First-principles data

Q: What does r²SCAN give for Zr2V2FeCo (P2_1/m)?
A: The shear modulus is 49 GPa and the Young's modulus is 131 GPa.

Task: estimate the revTPSS result for La2Pt3Si (Pmc2_1).
Answer: formation energy -1.02 eV/atom

Q: What does HSE06 give for Lu6WO12 (R-3)?
A: The calculated least direct gap is 4.41 eV and the calculated band gap with spin-orbit coupling is 4.23 eV.

Task: estimate the r2SCAN+rVV10 result for Zn32CTe24Se8 (Cmm2) (nonmagnetic calculation).
Answer: density 5.60 g/cm³ and cohesive energy 2.71 eV/atom

Task: estimate the r²SCAN result for a (121)-oriented surface of Tb3Cu4Sn2Ge2 (Immm).
Answer: adsorption energy of whole CH4 in r2SCAN -0.30 eV

Q: What does r²SCAN give for Mg8B56C (Pmm2) (nonmagnetic calculation)?
A: The formation energy is -0.11 eV/atom.

Task: estimate the r²SCAN result for CuCdVO4 (Cmcm).
Answer: electronic permittivity by r2SCAN 5.83

Q: What does r²SCAN give for a (0001)-oriented surface of FeCo6Ga5 (P-3m1)?
A: The surface energy is 1.74 J/m2.

Q: What does r²SCAN give for Zr8N (P-3m1) (nonmagnetic calculation)?
A: The volume is 21.4 Å³/atom.

Q: What does r2SCAN+rVV10 give for Sc2GaAs (Cmcm)?
A: The bulk modulus is 86 GPa.

Task: estimate the r²SCAN result for B2 LiAg.
Answer: volume 15.5 Å³/atom
In the lab, it shows a volume of 15.90 Å³/atom (diffraction).

Task: estimate the r2SCANh result for LaCuTeS (P2_1/c).
Answer: volume 23.7 Å³/atom
When LaCuTeS (P21/c) is measured, the volume is 23.46 Å³/atom (153 K, diffraction).

Q: What does HSE06 give for MgZn2Te3 (Cc)?
A: The calculated least direct gap is 2.51 eV.

Task: estimate the r2SCAN+U result for Ni13Al4Sb2Si2O28 (C2/m).
Answer: volume 10.5 Å³/atom

Task: estimate the PBEsol result for TcZn8Si7Sb16 (I-4).
Answer: largest atomic moment 0.35 μB, magnetisation 0.00 T, size of the spin polarisation at Fermi level 0.00 % and lead of parallel spins over the best other order -13 meV per magnetic atom

Task: estimate the r2SCAN+rVV10, against HSE06's band edges result for Ge at the As position in Sm2As4O9 (P-1) (remark: 4f levels left out).
Answer: defect's deepest level, from the nearer band edge 1.52 eV, defect's donor level, below the conduction-band bottom 3.88 eV and dopant acceptor level above the valence-band top 1.52 eV